Task: estimate the revPBE result for Bi substituting for Sn in ZrSnSe4 in P-3m1 (1 in 4) (remark: doubtful: the moment doesn't fit the electron count, so bands are partly filled on this k-mesh).
Answer: theoretical HOMO-LUMO gap 0.000 eV

Task: estimate the PBEsol result for the (10-10) surface plane of wurtzite boron monophosphide (11.0-Å-thick slab).
Answer: surface energy 1.7 J/m²

Task: estimate the PBEsol result for a S-for-Br substitution in a sheet of zirconium nitride bromide (dopant: S, 25%).
Answer: thickness d from the bottommost to the topmost atom 6.579 Å, average distance from the dopant site to its 6 nearest neighbors 2.874 Å and per-atom area change ΔA/A_0 -1.168 %

Task: estimate the r2SCAN result for Al₂NP in P3m1, no. 156.
Answer: cell parameter a 3.463 Å, c-axis lattice parameter 5.755 Å, density 2.749 g/cc, mean nearest-neighbor separation 2.022 Å and minimum interatomic distance 1.893 Å

Q: What does PBEsol give for a neutral interstitial Li atom in hafnium zirconium oxide Hf₃ZrO₈ in I-42m, no. 121 (supercell size: 24 atoms, reference: pure elements)?
A: The defect formation energy is 1.8 eV.

Q: What does PBE give for the (001) surface plane of elemental sodium in Pm-3n, no. 223 (14.1-Å-thick slab)?
A: The surface energy is 0.2 J/m².
In experiments on Na (Im-3m), the mean surface energy is 0.28 J/m².

Q: What does PBE+D3(BJ) give for a freestanding sheet of InSbTe₃ in R3m, no. 160 (layer count 1)?
A: The formation energy is -0.1 eV/atom.

Task: estimate the rev-vdW-DF2 result for an As-for-Te substitution (6-fold site) in GeBi₂Te₄ in R-3m, no. 166 (1 out of 16).
Answer: theoretical largest gap near E_F 0.525 eV and theoretical HOMO-LUMO gap 0.000 eV
When undoped GeBi2Te4 (R-3m) is measured, the band gap is 0.2 eV.

Q: What does PBE give for VCr2AlO6 in R3 (remark: not the ground state)?
A: The cell volume per atom is 10 Å³ per atom.

Q: What does RPBE give for the platinum palladium silicide Pt₂Pd₄Si₃ in Amm2, no. 38 (remark: doubtful)?
A: The DOS within ~0.4 eV of E_F is 0.207 states/eV per atom.

Q: What does MACE-MPA-0 (machine-learned potential) give for osmium(IV) oxide in P4₂/mnm, no. 136?
A: The cell volume per atom is 11 Å³ per atom.
Measurements on OsO2 (P42/mnm) find a volume of 10.75 Å³/atom (diffraction).

Task: estimate the r2SCAN+rVV10 result for the (10-10) surface plane of LaNiZn intermetallic in P-62m, no. 189 (12.3-Å-thick slab).
Answer: DOS within ~0.2 eV of E_F 0.765 states/eV per atom

Q: What does SevenNet-l3i5 (machine-learned potential) give for the (10-10) surface plane of tungsten mononitride in P6₃mc, no. 186 (7.6-Å-thick slab)?
A: The surface energy is 1.2 J/m².

Q: What does HSE06@PBE give for a neutral O monovacancy in calcite (calcium carbonate) (30 atoms per supercell)?
A: The theoretical largest gap near E_F is 4.865 eV and the theoretical HOMO-LUMO gap is 4.865 eV.

Task: estimate the PBE+D3(BJ) result for a sheet of HfSnSe4 in C2/m (2 layers).
Answer: theoretical band gap E_g 0.0 eV

Task: estimate the LDA result for the (10-10) surface plane of δ-SnAu in P6₃/mmc, no. 194 (7.5-Å-thick slab) (remark: doubtful).
Answer: DOS within ~0.2 eV of E_F 0.600 states/eV per atom

Q: What does PBEsol give for strontium disilicide in P-3m1, no. 164?
A: The single-crystal elastic constant C13 is 34.01 GPa, the single-crystal elastic constant C33 is 68.88 GPa, the single-crystal elastic constant C44 is 46.58 GPa, the Voigt-Reuss-Hill Poisson ratio ν_VRH is 0.253, the longitudinal sound speed in the polycrystalline material is 5.518 km/s and the S-wave velocity of the polycrystalline material is 3.173 km/s.

Q: What does PBEsol give for the (010) surface plane of AlGa₃N₂P₂ in Cm, no. 8 (7.0-Å-thick slab)?
A: The ionization potential (IP) is 5.5 eV.

Task: estimate the PBE result for a P-for-As substitution in molybdenum monoarsenide in I4₁md, no. 109 (5.56% P-doped, under +0.5% (001) epitaxial strain).
Answer: DOS within ~0.4 eV of E_F 0.646 states/eV per atom

Task: estimate the MS2 result for the magnesium zinc oxide Mg₅ZnO₆ in Cmmm, no. 65.
Answer: theoretical largest gap near E_F 2.954 eV and theoretical HOMO-LUMO gap 2.954 eV

Q: What does r2SCAN give for a neutral interstitial B atom in CoNi₃Al₄ intermetallic in Im-3m, no. 229 (supercell size: 32 atoms, reference: pure elements) (remark: doubtful: it includes the strain energy of another functional's geometry)?
A: The defect formation energy is 3.6 eV.

Task: estimate the r2SCAN result for a neutral Co antisite on the Hf site in hafnium cobalt nickel silicide HfCoNiSi₂ in C2/m, no. 12 (30 atoms per supercell).
Answer: DOS within ~0.4 eV of E_F 0.489 states/eV per atom, spin polarisation of the electronic states near the Fermi level 5.67 %, M_tot per cell 6.331 μB and largest single-site spin moment (m_max) 1.333 μB

Q: What does r2SCAN give for the (010) surface plane of tantalum niobium carbide Ta₃NbC₄ in C2/m, no. 12 (4.7-Å-thick slab)?
A: The surface energy is 3.5 J/m².

Q: What does LDA give for a neutral Cd vacancy (site 3 of 5) in Cd5HgS6 in Pm (24-atom cell, from the pure elements) (remark: doubtful: it includes the strain energy of another functional's geometry)?
A: The defect formation energy is 3.9 eV.

Task: estimate the RPBE result for the (11-20) surface plane of lithium fluoride Li₂F in P-3m1, no. 164 (5.8-Å-thick slab).
Answer: work function 2.4 eV

Task: estimate the MACE-MPA-0 (machine-learned potential) result for the (001) surface of Mn2Fe3 in Fmmm (9.9 Å film).
Answer: surface energy 2.7 J/m²

Q: What does PET-OMat-S (machine-learned potential) give for Ga₂In₅AlN₆As₂ in Imm2, no. 44?
A: The longitudinal sound speed in the polycrystalline material is 5.195 km/s, the S-wave velocity of the polycrystalline material is 2.786 km/s and the Debye temperature (elastic) is 360.2 K.

Task: estimate the MACE-MPA-0+D3(BJ) (machine-learned potential) result for a neutral Mg vacancy (site 2 of 2) in Mg3Zn5O8 in Amm2 (32-atom cell, from the pure elements).
Answer: defect formation energy 7.3 eV

Q: What does r2SCAN+D3(BJ) give for a Bi-for-W substitution (site 3 of 4) in W₄Se₇Te in Pm, no. 6 (dopant: Bi, 12.5%)?
A: The cell parameter a is 5.917 Å, the b-axis lattice constant is 3.368 Å, the c-axis lattice parameter is 13.39 Å, the average distance from the dopant site to its 6 nearest neighbors is 2.849 Å and the lattice volume change on a per-atom basis is 4.918 %.

Q: What does PBEsol give for the (10-10) surface plane of zirconium tantalum carbide Zr₂TaC₃ in P-3m1, no. 164 (11.2-Å-thick slab)?
A: The surface energy is 3.7 J/m².

Task: estimate the PBE result for the (100) surface of NbSiAs in P4/nmm (8.7 Å film).
Answer: work function 4.5 eV

Task: estimate the PBE result for the (110) surface plane of zinc tin antimonide in I-42d, no. 122 (4.4-Å-thick slab).
Answer: electron affinity (EA) 4.2 eV